First-principles data

* ferroelectric NaNO2, biaxial ε∥ = -1.2%, (100) plane: DFT-PBEsol longest O bond length in the first coordination shell 1.266 Å, (100) out-of-plane strain 1.258 %
* PbVO3 (P4mm, No. 99): DFT-PBEsol volume 13 Å³ per atom; vs expt.: volume = 13.45 Å³/atom (90 K, diffraction)
* LaLuAl2O6 (Imm2, No. 44): DFT-PBE volume 11 Å³ per atom
* Mo2SeS3, two-dimensional crystal, biaxial in-plane strain ε = -1.6%: DFT (LDA) (remark: doubtful) IP 5.7 eV
* VNbC2 (P4/mmm, No. 123): DFT-PBE c13 120.9 GPa, c33 644.0 GPa, c44 175.6 GPa, ν_VRH 0.219, polycrystalline longitudinal elastic wave velocity vl 9.148 km/s, shear sound speed (polycrystalline) 5.487 km/s
* cubic SrZrO3: DFT-PBE effective mass of electrons 0.49 m_e
* cubic SrHfO3: MACE-MPA-0 (machine-learned potential) shear modulus (VRH average) 98.94 GPa, VRH Young's modulus 247.1 GPa, c11 333.0 GPa, c12 79.19 GPa, c44 83.69 GPa, ν_VRH 0.249; vs expt.: SrHfO3 (orthorhombic perovskite, Pnma): shear modulus = 87.9 GPa (ceramic, 298 K, 91% dense, ultrasonic pulse-echo); SrHfO3 (perovskite, Pnma): Young's modulus = 194 GPa
* Sb2TaNbTe8, sheet: DFT-PBEsol unit cell dimension a 7.355 Å, cell length b 12.41 Å, mean NN distance 2.860 Å, vertical distance between the top and bottom atoms 4.758 Å
* Sc2In2BN5 (R3m, No. 160): revPBE calculated lowest direct band-gap energy E_dir 1.475 eV
* CdSn2ZnO4 (P4mm): rev-vdW-DF2 volume 17 Å³ per atom
* MgLi2In (Fm-3m): DFT-PBE calculated E_gap 0.0 eV
* GeBi2Se2Te2 (I-4m2, No. 119): DFT (LDA) volume 30 Å³ per atom